At the HISS level, Mg2ScWS3O3 [P1] shows a DOS near E$_F$ (about ±0.4 eV) of 0.206 states/eV per atom. At the HSE06+BSE level, zinc aluminate spinel [No. 227] (uniaxial strain ε = -2.25% along [110]) shows a refractive index n at 589 nm with electron-hole interaction of 1.830. Experimentally, unstrained ZnAl2O4 (gahnite, Fd-3m) has a refractive index of 1.78 (at 589 nm). At the SCAN level, cubic Cu$_6$SiO$_8$ [No. 216] shows a net spin moment of 0.40 Bohr magnetons per atom. According to r²SCAN, tetragonal LaPt$_3$B [No. 99] has a ρ × λ parallel to the c axis of 32.31 10⁻¹⁶ Ω m². At the r²SCAN level, orthorhombic WMoRuNi [No. 47] shows a V/N of 13.8 Å³ per atom. At the GGA-PBEsol level, cubic La$_3$Ge [No. 221] (in the La$_3$Sn lattice) shows a calculated energy band gap of 0.00 eV. At the HSE level, zinc-blende gallium nitride [No. 216] shows a calculated E$_g$ (direct) of 3.010 eV. In the lab, it shows a band gap of 3.3 eV (cubic). According to PET-OMAD-S (machine-learned potential), trigonal magnesium arsenide has a V/N of 21.0 Å³ per atom. In experiments on Mg3As2 (Pn-3m), the volume is 22.70 Å³/atom (diffraction). At the HSE level, polar orthorhombic hafnium oxide [No. 29] (biaxially strained by +2% in the (100) plane, cell otherwise fixed) shows a calculated energy band gap of 5.96 eV. Experiment gives unstrained HfO2 (phase not stated) a band gap of 5.6 eV. According to HISS, hexagonal Mg$_2$Y [No. 191] has a bulk modulus of 41 GPa. At the r²SCAN level, wurtzite AlAs [P63mc] shows a calculated E$_g$ (direct) of 2.290 eV. Experimentally, AlAs (zinc blende, F-43m) has a smallest direct gap of 3.03 eV (300 K). According to HSE, MgLaCu2Zn2 [P-3m1] (on the lattice of MgLaAu2Zn2) has a DOS near E$_F$ (about ±0.2 eV) of 0.573 states/eV per atom. According to DD-r²SCANH, NbSbP2O10 [P4mm] has a calculated energy band gap of 4.56 eV. According to TM, tetragonal ordered Cd$_{0.5}$Zn$_{0.5}$Te [No. 115] has an enthalpy of formation of -0.33 eV per atom. According to MS-B86bl, tetragonal YTiInAl [No. 99] (in the YScInAl lattice) has a DOS near E$_F$ (about ±0.2 eV) of 0.568 states/eV per atom, an average v$_F$ of 3.491 10⁵ m/s, a near-E$_F$ spin polarization of 8.21 % and a maximum atom-resolved spin moment of 1.125 Bohr magnetons. At the MACE-MPA-0 (machine-learned potential) level, Zn3GaAlO6 [R3m] shows an elastic stiffness coefficient c$_{44}$ of 54.22 GPa, a Voigt-Reuss-Hill Poisson ratio ν$_{VRH}$ of 0.358, a polycrystalline P-wave velocity of 6.593 km/s, a S-wave velocity of the polycrystalline material of 3.104 km/s and a Debye temperature from elastic constants of 463.6 K.